Computed values

Formula	Space group	System	Functional	Remark	Result	measured
Cs2CaMn2Te4	#12	(010) in-plane biaxial strain of +0.8%	PBEsol	doubtful	direction-averaged hole mass m_h (harmonic mean) 0.535 mₑ	-
RbPrS2	#166	(0001) in-plane biaxial strain of +1.5%	PBEsol	doubtful: the cell may not be fully relaxed	cell parameter along the c axis 22.46 angstrom; crystal density 4.195 g/cc; average nearest-neighbor distance ⟨d_NN⟩ 2.960 angstrom; d_min(Pr–first shell) 2.835 angstrom; maximum first-shell Pr–neighbour separation r_max 2.835 angstrom; relative change in the (0001) interplanar spacing -0.897 %	unstrained RbPrS2 (R-3m): a = 4.221, c = 22.897 Å
Hf4CoGa3	#25	-	PET-OMat-S (machine-learned potential)	-	incompressibility 127 GPa	-
FePt4Ni2Pd	Pm	on the lattice of FeCo4Ni2Pd	r2SCAN	-	average nearest-neighbor distance ⟨d_NN⟩ 2.468 angstrom; mean distance between the platinum site and the 12 closest atoms 2.541 angstrom	-
Ni2CuIn5	#44	-	r2SCAN+rVV10	-	volume 19 Å3/atom	-
Li7TaO6	#146	(10-10) in-plane biaxial strain of +1%	PBEsol	-	calculated E_gap 4.4 eV	-
Ca2Pt2GaSn3	#8	at 0.5 GPa	r2SCAN	-	volume 22 Å3/atom	-
PdPtFeTe6	#149	-	PBEsol	-	magnetic moment per atom 0.0 Bohr magnetons per atom	-
Sr4MgZn3Ge4	#15	-	HISS	doubtful: it includes the strain energy of another functional's geometry	energy relative to the ordered Imm2 structure -1.277 meV per atom	-
Pb4Zn3Se7	R3m	-	PET-OMat-S (machine-learned potential)	without LO-TO splitting	highest optical phonon frequency at Γ 181 cm⁻¹	-
Sr2SiS4	#11	-	HSE06	-	electron band mass 0.85 mₑ	-
CrPt4Au3	#139	at the lattice parameters of CrPt4Cu3	PBEsol+DMFT	-	highest long-lived on-site d-electron moment in the paramagnetic (PM) phase 2.891 μ_B; highest instantaneous on-site magnetic moment of the d electrons 3.258 μ_B	-